vdW-DF-cx gives GdAgGe (P-62m) a longitudinal speed of sound of 4.18 km/s, a transverse speed of sound of 2.39 km/s and a Debye temperature of 288 K.
revPBE predicts that ThCr2Si2-type LaPd<sub>2</sub>As<sub>2</sub> has a longitudinal speed of sound of 4.16 km/s, a transverse speed of sound of 2.04 km/s and a Debye temperature of 249 K. As measured, it has a Debye temperature of 261 K (ThCr2Si2 type, collapsed tetragonal, calorimetric).
BEEF-vdW predicts that α-titanium(III) oxide has a longitudinal speed of sound of 8.45 km/s, a transverse speed of sound of 4.40 km/s and a Debye temperature of 666 K. When it is measured, the longitudinal speed of sound is 8.523 km/s (α-Al2O3 type, 300 K, Hill average of single-crystal constants, ultrasonic pulse), the transverse speed of sound is 4.543 km/s (α-Al2O3 type, 296 K, Hill average of single-crystal constants, ultrasonic pulse) and the Debye temperature is 689.6 K (α-Al2O3 type (trigonal), single crystal, 300 K, from elastic constants, from Hill average moduli, ultrasonic pulse).
vdW-DF3-opt2 predicts that phenakite-type lithium molybdate has a longitudinal speed of sound of 4.75 km/s, a transverse speed of sound of 2.37 km/s and a Debye temperature of 328 K.
MS2 predicts that stibnite (antimony trisulfide) has a longitudinal speed of sound of 3.19 km/s, a transverse speed of sound of 1.90 km/s and a Debye temperature of 203 K. Measurements on it find a Debye temperature of 310 K (orthorhombic).
rev-vdW-DF2 gives GdRh (Pm-3m) a longitudinal speed of sound of 3.72 km/s, a transverse speed of sound of 1.60 km/s and a Debye temperature of 198 K. When it is measured, the Debye temperature is 198 K (CsCl type, polycrystal, calorimetric, heat pulse calorimetry).
vdW-DF3-opt2 gives cerium hexaboride (CeB<sub>6</sub>) (Pm-3m) a longitudinal speed of sound of 8.33 km/s, a transverse speed of sound of 5.02 km/s and a Debye temperature of 745 K. In the lab, it shows a Debye temperature of 520 K (diffraction, x-ray).
PBE+U predicts that cubic cobalt diselenide (Pa-3) has a longitudinal speed of sound of 4.35 km/s, a transverse speed of sound of 2.45 km/s and a Debye temperature of 310 K. In the lab, it shows a Debye temperature of 345 K (calorimetric, low-temperature specific heat).
RPBE predicts that zinc-blende gallium antimonide (F-43m) has a longitudinal speed of sound of 3.89 km/s, a transverse speed of sound of 2.34 km/s and a Debye temperature of 244 K. When GaSb (F-43m) is measured, the longitudinal speed of sound is 4.26 km/s (298 K), the transverse speed of sound is 2.52 km/s and the Debye temperature is 266 K (referred to 0 K).
revPBE gives hcp Tc (P63/mmc) a longitudinal speed of sound of 6.44 km/s, a transverse speed of sound of 3.41 km/s and a Debye temperature of 464 K. When it is measured, the longitudinal speed of sound is 6220 m/s (hcp, polycrystal, 298 K), the transverse speed of sound is 3270 m/s (hcp, polycrystal, 298 K) and the Debye temperature is 411 K (A3).
r²SCAN+rVV10 predicts that CrB-type ZrNi has a longitudinal speed of sound of 5.18 km/s, a transverse speed of sound of 2.27 km/s and a Debye temperature of 294 K. In experiments on it, the Debye temperature is 270 K (CrB type).
optB88-vdW gives rock-salt sodium bromide a longitudinal speed of sound of 3.53 km/s, a transverse speed of sound of 2.04 km/s and a Debye temperature of 224 K. Measurements on it find a longitudinal speed of sound of 3.28 km/s (at 298 K), a transverse speed of sound of 1.885 km/s (298 K) and a Debye temperature of 225 K (rocksalt, calorimetric, low-temperature limit).
r²SCAN+rVV10 predicts that haydeeite (Cu<sub>3</sub>Mg(OH)<sub>6</sub>Cl<sub>2</sub>) has a longitudinal speed of sound of 5.16 km/s, a transverse speed of sound of 2.92 km/s and a Debye temperature of 435 K.
rVV10 gives titanium aluminum carbide 312 (Ti<sub>3</sub>AlC<sub>2</sub>) (P6<sub>3</sub>/mmc) a longitudinal speed of sound of 8.80 km/s, a transverse speed of sound of 5.48 km/s and a Debye temperature of 767 K. In experiments on it, the longitudinal speed of sound is 8.88 km/s (polycrystal, ultrasonic pulse-echo), the transverse speed of sound is 5440 m/s (312 MAX phase) and the Debye temperature is 758 K (polycrystal, from elastic constants, ultrasonic pulse-echo).
BLYP gives hcp scandium a longitudinal speed of sound of 5.57 km/s, a transverse speed of sound of 3.19 km/s and a Debye temperature of 361 K. As measured, it has a longitudinal speed of sound of 5.57 km/s (polycrystal, transducer transit time), a transverse speed of sound of 3.07 km/s and a Debye temperature of 360 K (calorimetric, low-temperature limit).
revTPSS predicts that rock-salt lanthanum nitride has a longitudinal speed of sound of 5.67 km/s, a transverse speed of sound of 3.22 km/s and a Debye temperature of 402 K. As measured, it has a Debye temperature of 300 K (B1, calorimetric, computed per mole of metal atoms only, low-temperature specific heat).
BEEF-vdW predicts that SrAuSi3 (I4mm) has a longitudinal speed of sound of 4.54 km/s, a transverse speed of sound of 2.46 km/s and a Debye temperature of 301 K. In the lab, it shows a Debye temperature of 410 K (BaNiSn3 type, polycrystal, calorimetric, specific heat).
rVV10 gives La3Te4 (I-43d) a longitudinal speed of sound of 3.48 km/s, a transverse speed of sound of 1.78 km/s and a Debye temperature of 183 K. As measured, La3Te4 (I-43d) has a Debye temperature of 205 K (calorimetric, low-temperature heat capacity).
LAK gives cubic Y2O3 (Ia-3) a longitudinal speed of sound of 6.90 km/s, a transverse speed of sound of 3.67 km/s and a Debye temperature of 491 K. Measurements on Y2O3 (Ia-3) find a longitudinal speed of sound of 6.876 km/s (polycrystal, 99.99% dense, ultrasonic pulse-echo), a transverse speed of sound of 3.712 km/s (polycrystal, 99.7% dense, ultrasonic) and a Debye temperature of 451 K.
rev-vdW-DF2 gives CuAl2-type Zr<sub>2</sub>Ni a longitudinal speed of sound of 4.57 km/s, a transverse speed of sound of 1.71 km/s and a Debye temperature of 216 K. When Zr2Ni (I4/mcm) is measured, the longitudinal speed of sound is 4.3 km/s (tetragonal CuAl2-type, 300 K, ultrasonic sound velocity), the transverse speed of sound is 1.801 km/s (tetragonal CuAl2-type, 300 K, ultrasonic sound velocity) and the Debye temperature is 198 K (single crystal, from elastic constants, pulse-echo-overlap elastic constants at 4.2 K).
rVV10 gives rutile MnF2 (P42/mnm) a longitudinal speed of sound of 5.65 km/s, a transverse speed of sound of 2.48 km/s and a Debye temperature of 339 K. In experiments on it, the longitudinal speed of sound is 5.738 km/s (rutile, 298 K, isotropic Hill average from single-crystal elastic constants, resonance), the transverse speed of sound is 2.764 km/s (rutile, 293 K, Hill average of single-crystal constants, pulse ultrasonic) and the Debye temperature is 397.6 K (rutile, 298 K, from elastic constants, from Hill average sound velocities at room temperature, resonance).
MS2 predicts that BaMn2As2 (I4/mmm) has a longitudinal speed of sound of 3.96 km/s, a transverse speed of sound of 2.31 km/s and a Debye temperature of 269 K. In experiments on BaMn2As2 (I4/mmm), the Debye temperature is 246 K (tetragonal ThCr2Si2-type, calorimetric, low-temperature heat capacity).
LAK predicts that chalcopyrite copper indium diselenide has a longitudinal speed of sound of 4.02 km/s, a transverse speed of sound of 2.09 km/s and a Debye temperature of 233 K. Experimentally, it has a longitudinal speed of sound of 3.77 km/s (diamond-like, literature experiment), a transverse speed of sound of 1.982 km/s (polycrystal, 295 K, ultrasonic pulse-echo) and a Debye temperature of 221.9 K (chalcopyrite).
revPBE+D3 predicts that zirconium silicon sulfide (ZrSiS) (P4/nmm) has a longitudinal speed of sound of 7.42 km/s, a transverse speed of sound of 4.50 km/s and a Debye temperature of 582 K.
PBE+D3 gives rock-salt KBr (Fm-3m) a longitudinal speed of sound of 3.12 km/s, a transverse speed of sound of 1.73 km/s and a Debye temperature of 166 K. Experimentally, KBr (Fm-3m) has a longitudinal speed of sound of 3.032 km/s (NaCl structure, polycrystal, derived from elastic constants and density, VRH average), a transverse speed of sound of 1.685 km/s (NaCl structure, polycrystal, derived from elastic constants and density, VRH average) and a Debye temperature of 172 K (NaCl structure, 298 K, from elastic constants).
PBE+D3 gives PrNi<sub>5</sub> (P6/mmm) a longitudinal speed of sound of 5.32 km/s, a transverse speed of sound of 2.85 km/s and a Debye temperature of 394 K. In the lab, PrNi5 (P6/mmm) shows a Debye temperature of 334 K (calorimetric).
AM05 predicts that L10 iron platinum has a longitudinal speed of sound of 4.95 km/s, a transverse speed of sound of 2.74 km/s and a Debye temperature of 380 K. Experimentally, FePt (L1_0, P4/mmm) has a Debye temperature of 340 K (correlated Debye model).
RPBE predicts that Ti<sub>2</sub>GeC MAX phase (P6<sub>3</sub>/mmc) has a longitudinal speed of sound of 7.18 km/s, a transverse speed of sound of 4.31 km/s and a Debye temperature of 593 K. In the lab, Ti2GeC (P63/mmc) shows a Debye temperature of 625 K (211 MAX phase, calorimetric).
r²SCAN+D3 gives tetradymite-type Sb<sub>2</sub>Te<sub>2</sub>Se a longitudinal speed of sound of 3.04 km/s, a transverse speed of sound of 1.80 km/s and a Debye temperature of 181 K.
LAK predicts that Ce<sub>3</sub>Pd<sub>3</sub>Bi<sub>4</sub> (I-43d) has a longitudinal speed of sound of 3.26 km/s, a transverse speed of sound of 1.69 km/s and a Debye temperature of 188 K.
LDA predicts that LuNiSi<sub>3</sub> (Cmmm) has a longitudinal speed of sound of 6.19 km/s, a transverse speed of sound of 3.68 km/s and a Debye temperature of 491 K.
r²SCAN+D3 gives Magnéli phase tetravanadium heptoxide a longitudinal speed of sound of 8.39 km/s, a transverse speed of sound of 4.30 km/s and a Debye temperature of 664 K. Experimentally, it has a Debye temperature of 729 K.